* GeBi2Se2Te2 (space group Imm2): PET-OMAD-S (machine-learned potential) (remark: without LO-TO splitting) ω_max(Γ) 176 1/cm
* rhombohedral CdSiN2 (space group R3m, no. 160), under 8 GPa pressure: PBE+D3 softest optical mode frequency at q = 0 (negative if unstable) 101.8 1/cm
* MoP (space group P-6m2), +1.6% uniaxial strain along [0001]: revPBE electronic density of states near the Fermi level (within about 0.2 eV) 0.373 states/eV per atom, average Fermi velocity 6.422 10⁵ m/s
* tetragonal CsRbPb2Br6 (space group P4/mmm, no. 123): GGA-PBE formation enthalpy -1.37 eV per atom
* tetragonal RbMoRuAs2 (space group I-4m2, no. 119), +2.4% [110] uniaxial strain: GGA-PBE average strain perpendicular to the loading direction -0.836 %
* monoclinic PdNi3Ge2Si2 (space group Pm, no. 6), -3% [100] uniaxial strain: GGA-PBE longest Ni bond length in the first coordination shell 2.861 Å, average strain perpendicular to the loading direction 1.078 %
* tetragonal PbSrGe2O6 (space group P4/mmm, no. 123): PBE+D3(BJ) (remark: doubtful) electronic density of states near the Fermi level (within about 0.2 eV) 0.039 states/eV per atom
* YGaAl4N6 (space group Cm): HSE calculated min. direct gap 4.282 eV
* cubic MoRu2Al (space group Fm-3m, no. 225): SevenNet-l3i5 (machine-learned potential) volume per atom 14.3 Å³ per atom
* beta-NiZn (space group Pm-3m, no. 221): GGA-PBEsol volume per atom 11.5 Å³ per atom [measured: volume = 12.30 Å³/atom (diffraction)]
* GaP (space group R-3m), -2.4% biaxial strain in the (10-10) plane: LDA (remark: doubtful) electron effective mass 0.24 m0 [measured: unstrained GaP (zincblende, F-43m): electron mass = 0.34 m_e]
* trigonal Al3PAs2 (space group P3m1, no. 156): GFN1-xTB (tight binding) volume per atom 21.5 Å³ per atom
* tetragonal PbZnO2 (space group P4mm, no. 99), +2.4% uniaxial deformation along [110], cell otherwise fixed: mBJ calculated min. direct gap 3.087 eV
* Pb2SeTe (space group R-3m), -1% biaxial strain in the (0001) plane: LDA (remark: without LO-TO splitting) ω_max(Γ) 128 1/cm
* tetragonal YGaAl2N4 (space group P-42m, no. 111): PET-OMat-S (machine-learned potential) softest optical mode frequency at q = 0 (negative if unstable) 162.3 1/cm
* TiV3O8 (space group P2/m), -1.5% biaxial strain in the (001) plane: GGA-PBEsol net magnetic moment μ 0.25 Bohr magnetons per atom
* orthorhombic MnPdCoNi5 (space group Pmm2, no. 25): GGA-PBEsol volume per atom 11.2 Å³ per atom
* trigonal LaYO3 (space group P3m1, no. 156), (0001)-plane biaxial strain: +1.2%: PET-OMat-S (machine-learned potential) volume per atom 15.4 Å³ per atom
* trigonal Sn3STe2 (space group P-3m1, no. 164), cell parameters taken from Pb3STe2: SevenNet-l3i5 (machine-learned potential) Voigt–Reuss–Hill shear modulus 15.60 GPa, Hill-averaged Young's modulus 39.48 GPa, elastic modulus C11 45.30 GPa, elastic modulus C12 21.01 GPa, elastic modulus C13 18.51 GPa, elastic modulus C33 45.78 GPa
* HfZrS2Se2, sheet, -1% biaxial strain in its plane: PET-OMat-S+D3(BJ) (machine-learned potential) E_strained − E_unstrained 2.160 meV atom⁻¹, mean in-plane stress (σxx + σyy)/2 (negative in compression) -0.896 N/m
* rhombohedral CuBiF4 (space group R-3m, no. 166): LAK volume per atom 14.4 Å³ per atom
* orthorhombic GeSi3 (space group Pmn2_1, no. 31), (001)-plane biaxial strain: -0.75%: HSE06@PBE (remark: doubtful: the k-points may have missed a band edge, or a crossing of bands) calculated Eg 1.10 eV
* CrBr2 (space group P-1), -0.5% biaxial strain in the (001) plane: PBE+D3(BJ) net magnetic moment μ 0.00 Bohr magnetons per atom
* Cd2SSe (space group P3m1): GGA-PBE softest optical mode frequency at q = 0 (negative if unstable) 35.68 1/cm